DFT results

MgYCuP2(11-20) slab [P3m1, #156], 12.0 Å thick film
functional: HSE06
ionisation energy: 4.26 eV

AgAlTe2 (silver aluminum ditelluride) [I-42d, #122], substitutional S on the Te site, sublattice concentration 1/16
functional: HSE06
calculated maximum gap around the Fermi energy: 2.058 eV
calculated HOMO-LUMO gap: 2.058 eV
measured: undoped AgAlTe2 (I-42d): band gap 2.3 eV